Computed values

HSE06@PBE run on BeMg3O4 (space group P3m1) finished: computed band gap = 5.68 eV
DFT (PBEsol) run on HfO₈SnTi₂ (space group #3) finished: formation energy per atom = -2.90 eV per atom
DFT (PBEsol) run on Ga₂InO₆Sc (space group #164) (remark: without LO-TO splitting) finished: highest Γ-point phonon frequency = 664 cm-1
DFT (PBEsol) run on CoCu (space group #187), (101̄0) biaxial strain, ε∥ = +2.25%, ε⊥ = 0 finished: mean nearest-neighbour (NN) spacing = 2.475 Å, d_min(Co–first shell) = 2.475 Å, longest Co bond length in the first coordination shell = 2.582 Å
PET-OMat-S (machine-learned potential) run on Fe2CoNiB4 (space group Pm), -1% biaxial strain in the (001) plane finished: elastic strain energy = 2.035 meV/atom, average in-plane normal stress (+ tensile, − compressive) = -4.168 GPa
rSCAN run on Ca₃PbSe (space group #221), external pressure of 1 GPa finished: volume per atom = 32.1 A^3/atom
DFT (PBEsol) run on BrCrLiP (space group #156), (0001) in-plane biaxial strain of +3% finished: total magnetic moment per atom = 0.75 μ_B/atom
PW91 run on GeSSe, sheet, biaxial strain ε∥ = +3% (remark: doubtful) finished: electron affinity (EA) = 6.15 eV
DFT (PBE) run on B₂CdO₆Zr (space group #148), (0001) in-plane biaxial strain of -1% finished: CBM effective mass = 0.68 mₑ
rVV10 run on Cr₃O₁₂W (space group #6) finished: harmonic average of the effective mass of holes over crystal directions = 2.309 mₑ
PBE+U run on BFeO₄Pb (space group #62) finished: formation energy per atom = -2.10 eV per atom
DFT (PBEsol) run on CeLaMg₂ (space group #225), (001) in-plane biaxial strain of -1% finished: computed band gap = 0.00 eV
rev-vdW-DF2 run on Ga2B2N3P (space group Pmm2) finished: unit-cell parameter a = 2.764 Å, cell parameter along the b axis = 6.031 Å, c lattice constant = 5.824 Å, calculated density = 4.002 g cm⁻³, mean nearest-neighbour (NN) spacing = 1.624 Å
DFT-LDA run on C₂TiV (space group #123) finished: volume per atom = 9.1 A^3/atom
HSE06@PBE run on BaN₈Si₆ (space group #44), (100) in-plane biaxial strain of -1% finished: computed band gap = 4.62 eV
WC run on niobium(III) nitride (space group #225), external pressure of 10 GPa finished: computed band gap = 0.00 eV; vs experiment: NbN (Fm-3m) at ambient pressure: band gap = 0 eV (a metal, no gap)
MACE-MPA-0 (machine-learned potential) run on zirconium disulphide, sheet (remark: without LO-TO splitting) finished: highest Γ-point phonon frequency = 312 cm-1
SevenNet-l3i5+D3(BJ) (machine-learned potential) run on high-temperature clinoenstatite (MgSiO3) (space group C2/c) finished: total-energy difference E − E_Ibam = -75.80 meV/atom
DFT (PBEsol) run on BiH₆In (space group #123), ordered P4/mmm structure with 67% unlike-atom pairs finished: density of states within about 0.4 eV of the Fermi energy = 0.120 states/eV per atom, configurational energy (Fm3̄m ordering taken as zero) = 4.470 meV/atom
PET-MAD-S 1.6 (machine-learned potential) run on K6NbAsSe8 (space group R3) finished: stiffness matrix element C44 = 8.95 GPa, Hill-averaged Poisson ratio = 0.340, polycrystalline longitudinal sound velocity = 2.719 km s⁻¹, polycrystalline transverse sound velocity = 1.339 km s⁻¹, ΘD (elastic) = 140.8 K
PET-OMAD-S (machine-learned potential) run on GeSiO4 (space group P21212), -1.2% biaxial strain in the (100) plane finished: elastic strain energy = 4.182 meV/atom, average in-plane normal stress (+ tensile, − compressive) = -6.718 GPa
r2SCAN meta-GGA run on Si3GeSn2 (space group P3m1) finished: volume per atom = 24.9 A^3/atom
DFT (PBE) run on CaS₃V (space group #99) finished: calculated density = 2.731 g cm⁻³, mean nearest-neighbour (NN) spacing = 2.372 Å, unit-cell parameter a = 4.488 Å, c lattice constant = 5.651 Å, mean distance between the vanadium site and the 5 closest atoms = 2.309 Å
LDA (VWN) run on fluorite-type CoSi2 (space group Fm-3m), -1.5% biaxial strain in the (001) plane finished: density of states within about 0.2 eV of the Fermi energy = 0.347 states/eV per atom, ⟨vF⟩ = 7.354 10⁵ m/s